Computed values

Cs2GeCl5Br [I4mm], +0.8% uniaxial strain along [110] | DFT-PBEsol | theoretical min. direct gap 1.718 eV
MgSe [Pmmn] | DFT-PBEsol (remark: without LO-TO splitting) | highest phonon wavenumber at q = 0 (without LO–TO splitting) 334 1/cm
C2N2Nb3Zr [No. 47] | DFT-PBEsol | mean density of states in a window of roughly ±0.2 eV centred on E_F 0.377 states/eV per atom | shear modulus (VRH average) 189.3 GPa | Young's modulus E in the Hill approximation 471.5 GPa | ν_H 0.246 | polycrystalline P-wave velocity 8.427 km/s | speed of sound (shear waves, polycrystal) 4.893 km/s
CdMgSSe [No. 25] | DFT (r2SCAN) (remark: without LO-TO splitting) | highest phonon wavenumber at q = 0 (without LO–TO splitting) 334 1/cm
sodium ozonide (NaO3) [No. 4] | hybrid DFT (HSE06) (remark: doubtful: it relaxed to a cell whose proportions differ from the given one's by over 8%) | volume 13.6 A^3/atom; vs lab value: NaO3 (Imm2): volume = 13.33 Å³/atom (diffraction)
As3Ga2In [No. 186] | DFT (LDA) | heat of formation -0.25 eV atom⁻¹
Mg3Mn3Se4Te2 [No. 156], +3% biaxial strain in the (0001) plane, other dimensions held | DFT (r2SCAN) (remark: not the ground state) | total magnetic moment per atom 1.25 μ_B/atom
S3Sn2Te [No. 12] | optB86b-vdW | theoretical band gap 0.00 eV
rock-salt titanium monocarbide [No. 225] | DFT-PBEsol | mean density of states in a window of roughly ±0.4 eV centred on E_F 0.160 states/eV per atom | shear modulus (VRH average) 190.3 GPa | Young's modulus E in the Hill approximation 461.3 GPa | C11 551.9 GPa | C12 124.1 GPa | C44 176.1 GPa; vs lab value: shear modulus = 186 GPa (face centered cubic), Young's modulus = 430 GPa (rocksalt), C11 = 513 GPa (single crystal, 298 K), C12 = 113 GPa, C44 = 180.9 GPa (single crystal, 298 K)
AsBr5ClMgRb [No. 1] | DFT-PBEsol | volume 33.5 A^3/atom
CdMgS2 [No. 160] | r2SCANh | theoretical min. direct gap 3.022 eV
Ti2Ru5Ir [Amm2] | DFT-PBEsol (remark: without LO-TO splitting) | highest phonon wavenumber at q = 0 (without LO–TO splitting) 244 1/cm
Al2As5B2In [No. 160] | DFT (r2SCAN) | volume 20.2 A^3/atom
L21 AlCo2Ti | DFT-PBEsol | wavenumber of the lowest-lying optical phonon at the Brillouin zone centre (negative if imaginary) 225.9 1/cm
O12Sc5WY [No. 1], +2% biaxial strain in the (001) plane | DFT (r2SCAN) | E_strain 8.250 meV per atom | average in-plane stress (tensile positive) 5.445 GPa
TaNi2Al [Fm-3m], -0.5% biaxial strain in the (001) plane | PET-MAD-S 1.6 (machine-learned potential) | wavenumber of the lowest-lying optical phonon at the Brillouin zone centre (negative if imaginary) 121.9 1/cm